First-principles data

## LaSb2O4Br (P4/mmm)
PBEsol results
θD from the mean sound velocity: 310.0 K

## CsRb4I2Cl3 (Immm)
HSE12s results
remark: doubtful
hole effective mass (harmonic mean over directions): 1.652 m0

## Li2RaSiSe4 (I-42m)
r²SCAN results
remark: without LO-TO splitting
highest Γ-point phonon frequency: 411 1/cm

## CdSe (Cmc21)
PBEsol results
isotropic shear modulus μ (Hill approximation): 14.84 GPa
VRH Young's modulus: 40.66 GPa
ν_VRH: 0.370
longitudinal acoustic velocity (polycrystalline average): 3.579 km/s
transverse elastic wave velocity in the polycrystal: 1.624 km/s
θD from the mean sound velocity: 179.0 K
observed: CdSe (P63mc): shear modulus 15 GPa (polycrystal, 298 K), Young's modulus 41 GPa (polycrystal, 298 K), Poisson's ratio 0.37, longitudinal speed of sound 3.68 km/s (polycrystal, 295 K, ultrasonic pulse-echo), Debye temperature 181 K; CdSe (hexagonal, class 6mm, P63mc): transverse speed of sound 1540 m/s, or 1.54 km/s (piezoelectrically stiffened shear mode v4D)

## SnO2 (Ibam), 6 GPa
HSE06+D3 results
mean atomic volume: 13.1 A^3/atom
observed: SnO2 (P42/mnm) at ambient pressure: volume 11.92 Å³/atom (diffraction)

## InAlPSb (P222_1)
PBEsol+D3(BJ)+SOC results
incompressibility: 64 GPa

## AuLi (I4_1/amd)
WC results
DOS near EF (about ±0.2 eV): 0.276 states/eV per atom
average Fermi velocity: 8.801 10⁵ m/s

## ordered Sn0.5Ge0.5 (P-3m1), 2 GPa
PBEsol results
ρ0λ within the basal plane: 31.07 10⁻¹⁶ Ω m²
ρλ figure of merit for c-axis transport: 58.00 10⁻¹⁶ Ω m²

## Sc4Zn3Al (R-3m)
PET-MAD-S 1.6 (machine-learned potential) results
elastic modulus C44: 38.87 GPa
ν_VRH: 0.246
longitudinal acoustic velocity (polycrystalline average): 5.419 km/s
transverse elastic wave velocity in the polycrystal: 3.147 km/s
θD from the mean sound velocity: 391.2 K

## InGa4AlP6 (P3m1)
PET-OMat-S (machine-learned potential) results
isotropic shear modulus μ (Hill approximation): 44.35 GPa
VRH Young's modulus: 110.7 GPa
elastic modulus C11: 137.8 GPa
elastic modulus C12: 43.32 GPa
elastic modulus C13: 35.42 GPa
elastic modulus C33: 154.2 GPa

## AgZn2AlTe4 (I-42m), 1.5 GPa
HSE06 results
a: 6.192 Å
lattice parameter c: 12.11 Å
crystallographic density Dx: 5.550 g/cm3
mean NN distance: 2.634 Å
average distance from the Zn site to its 4 nearest neighbors: 2.646 Å

## Nb3Ru4Ag (I4/mmm), on the lattice of Nb3Ru4Cu
HISS results
calculated band gap: 0.00 eV

## ordered GaP0.875As0.125 (R3m), keeping the Al8P7As lattice
r²SCAN results
calculated band gap: 1.65 eV

## pyrite-type RuS2 (Pa-3)
PET-OMAD-S (machine-learned potential) results
longitudinal acoustic velocity (polycrystalline average): 7.247 km/s
transverse elastic wave velocity in the polycrystal: 4.349 km/s
θD from the mean sound velocity: 587.9 K

## Cs2AgYCl6 (Fm-3m), keeping the Cs2AgSbCl6 lattice
HSE06+BSE results
lowest direct exciton binding energy: 1.916 eV
photon energy of the first optically allowed exciton resonance: 4.613 eV
real part of the complex refractive index at 589 nm with excitonic effects: 1.845

## Ca2AuPd (P4/mmm)
PBEsol results
DOS near EF (about ±0.2 eV): 0.450 states/eV per atom
average Fermi velocity: 6.686 10⁵ m/s
isotropic shear modulus μ (Hill approximation): 26.67 GPa
VRH Young's modulus: 69.68 GPa
elastic modulus C11: 97.07 GPa
elastic modulus C12: 35.85 GPa

## V2MoCu (P4/mmm)
LDA results
calculated band gap: 0.00 eV

## HfZrRu2Sn2 (P-4m2)
r²SCAN results
mean atomic volume: 21.1 A^3/atom

## Ti2NSb (P63/mmc)
MS2 results
mean atomic volume: 14.3 A^3/atom

## Cs3RbPd2Te3Se (P1)
vdW-DF3-opt2 results
enthalpy of formation: -0.84 eV/atom

## HfSnO4 (P2_1/m)
DD-r2SCANH results
calculated band gap: 5.20 eV

## Ba2SrCd2 (P-3m1)
vdW-DF3-opt2 results
enthalpy of formation: -0.24 eV/atom

## Zr2S (P6_3/mmc), +1.5% strain applied along the [0001] axis
HSEsol results
lowest optical-branch frequency at the BZ center (negative for an imaginary mode): 84.12 1/cm

## K4Au4Se2TeS (Imm2)
HSE06 results
mean atomic volume: 32.3 A^3/atom

## Zr5Ta (P-62m)
EAM (force field) results
remark: doubtful: the cell is unstable against strain in DFT
incompressibility: 103 GPa

## PdTe2 (P-3m1), -1.5% uniaxial strain along [0001]
PBEsol results
lowest optical-branch frequency at the BZ center (negative for an imaginary mode): 79.84 1/cm

## KSrAs (F-43m)
r²SCAN results
enthalpy of formation: -0.93 eV/atom

## Hf2VW (Fm-3m)
PBEsol+SOC results
net spin moment: 0.68 μB per atom

## Sc4Te5S (P-1)
PET-OMAD-S (machine-learned potential) results
enthalpy of formation: -1.31 eV/atom

## Mg2ZrCu (I4/mmm)
r2SCAN-L results
DOS near EF (about ±0.2 eV): 0.499 states/eV per atom

## Fr2KSbH2F4 (I4/mmm)
HSE06 results
electron band mass: 0.70 m0

## GaSc3InN5 (Imm2)
PET-OMAD-S (machine-learned potential) results
remark: without LO-TO splitting
highest Γ-point phonon frequency: 639 1/cm